Computed values

With PET-MAD-S 1.6 (machine-learned potential), we obtain for α-hafnium a mean atomic volume of 22.5 A^3/atom. Experimentally, it has a volume of 22.35 Å³/atom (diffraction).
With r2SCAN+D3(BJ), we obtain for trigonal As3 I4 P1 Te4 [P3m1] (+2.4% uniaxial strain along [1-100]) a cell length a of 8.166 Å, a lattice parameter c of 6.695 Å, a mass per unit volume of 5.555 g/cm3, a nearest-neighbor distance averaged over all atoms of 2.801 Å, a minimum distance from P to its nearest neighbors of 2.636 Å and a maximum distance from P to its first-shell neighbors of 2.659 Å.